Simulation summary

1. Rb2SCl4 (space group I4/mmm, #139): DFT-PBEsol (remark: without LO-TO splitting) ω_max(Γ) 264 cm-1
2. Y4PSb3 (space group Cmmm): MACE-MPA-0 (machine-learned potential) (remark: without LO-TO splitting) ω_max(Γ) 209 cm-1
3. CO2 (space group Pnma), at 3 GPa: HSE06+D3 (remark: without LO-TO splitting) ω_max(Γ) 2497 cm-1; vs experimental value: CO2 (alpha-CO2 (cubic), Pa-3): highest zone-centre phonon 2344 cm⁻¹ (film, 65 K, infrared transmission spectroscopy)
4. GaAg2Ba (space group R-3m, #166): vdW-DF-C09 (remark: without LO-TO splitting) ω_max(Γ) 165 cm-1
5. HgMg2Te3 (space group Imm2): SG4 (remark: without LO-TO splitting) ω_max(Γ) 252 cm-1
6. BiSbSeTe2 (space group R3m, #160): PET-OMat-S+D3(BJ) (machine-learned potential) (remark: without LO-TO splitting) ω_max(Γ) 177 cm-1
7. MoPd3Si2 (space group P4/mmm): SevenNet-l3i5 (machine-learned potential) (remark: without LO-TO splitting) ω_max(Γ) 350 cm-1
8. Sn4NiCuZrHf (space group Pmm2, #25): MACE-MPA-0 (machine-learned potential) (remark: without LO-TO splitting) ω_max(Γ) 197 cm-1
9. Ta4Mo3 (space group I4/mmm): PET-MAD-S 1.6 (machine-learned potential) (remark: without LO-TO splitting) ω_max(Γ) 228 cm-1
10. Cu7Fe (space group Fm-3m, #225): DFT-PBEsol (remark: not the ground state; without LO-TO splitting) ω_max(Γ) 275 cm-1
11. Hf2ScAs (space group Cmcm, #63): DFT-HSE06 (remark: without LO-TO splitting) ω_max(Γ) 235 cm-1
12. Ga2Ca6O (space group Fm-3m, #225): DFT-PBEsol (remark: without LO-TO splitting) ω_max(Γ) 319 cm-1